| Formula | Space group | Case | experiment | Theory | Remark | Result |
|---|---|---|---|---|---|---|
| MoReSe4 | P-6m2 | at 6 GPa | - | PBE+rVV10L | - | DOS near E_F (about ±0.2 eV) 0.464 states/eV per atom |
| tetragonal ordered Mg₀.₅Zn₀.₅O | P4/mmm | biaxial ε_∥ = -1.5%, (100) plane | - | GGA-PBE | - | lowest zone-center optical phonon frequency (negative if imaginary) 178.1 cm⁻¹; one-third of the trace of the high-frequency dielectric tensor 4.250 |
| tetragonal WO₂Br | P4/mmm | - | - | PBE+U | - | calculated energy gap 0.00 eV |
| CaCoNiP2 | I-4m2 | - | - | r²SCAN | - | DOS near E_F (about ±0.2 eV) 0.369 states/eV per atom; degree of spin polarisation around E_F -15.54 %; maximum site-projected spin moment 1.167 Bohr magnetons |
| hexagonal chromium(II) selenide (CrSe) | P6₃/mmc | - | volume = 17.97 Å³/atom (diffraction) | WC | - | mean atomic volume 17.5 Å³/atom |
| GeSi7 | P-43m | -1.2% biaxial strain in the (001) plane | - | PET-MAD-S 1.6 (machine-learned potential) | - | energy relative to the unstrained structure 2.609 meV/atom; half-trace of the in-plane stress tensor (compression negative) -1.769 GPa |
| TiS2 | - | sheet, on the lattice of HfS2 | - | HSE | - | E_vac − E_VBM 6.83 eV |
| spinel copper thiochromite | - | initial space group Fd-3m | - | LDA | doubtful: it includes the strain energy of another functional's geometry | formation enthalpy -0.64 eV/atom |